Sr3Fe2O5 (strontium iron oxide) (Immm) was studied in r²SCAN, where its density of states N(E) averaged over approximately E_F ± 0.2 eV equals 0.248 states/eV per atom, its spin polarization ratio near the Fermi energy equals -43.91 % and its largest local magnetic moment (spin contribution) equals 2.901 Bohr magnetons. In the lab, it shows an ordered moment of 2.76 μB (for Fe, 1.4 K, neutron powder diffraction). Within LDA, HfTiN2 (hafnium titanium nitride) (P4/mmm) is found to have a density of states N(E) averaged over approximately E_F ± 0.2 eV of 0.389 states/eV per atom and an average Fermi velocity of 7.703 10⁵ m/s. Within PBE, a (0 0 1)-oriented intermetallic BaSn surface (Cmcm) (t_film = 18.9 Å) (remark: doubtful) is found to have a density of states N(E) averaged over approximately E_F ± 0.2 eV of 0.400 states/eV per atom. a (1 0 0)-oriented MoSi2-type AlCr2 surface (t_film = 4.4 Å) was studied in PBEsol (remark: doubtful), where its density of states N(E) averaged over approximately E_F ± 0.2 eV equals 1.430 states/eV per atom. The (110) surface of Mo (Im-3m) (8.8 Å film) was studied in revPBE, where its density of states N(E) averaged over approximately E_F ± 0.2 eV equals 0.941 states/eV per atom. Within optB86b-vdW, a (0 0 1)-oriented intermetallic Nb2W surface (Fmmm) (t_film = 20.6 Å) is found to have a density of states N(E) averaged over approximately E_F ± 0.2 eV of 0.887 states/eV per atom. Within PBE, GST-124 (R-3m) (remark: doubtful) is found to have a density of states N(E) averaged over approximately E_F ± 0.2 eV of 0.321 states/eV per atom. a (0001)-oriented hcp copper surface (t_film = 8.2 Å) was studied in PBEsol, where its density of states N(E) averaged over approximately E_F ± 0.2 eV equals 0.359 states/eV per atom.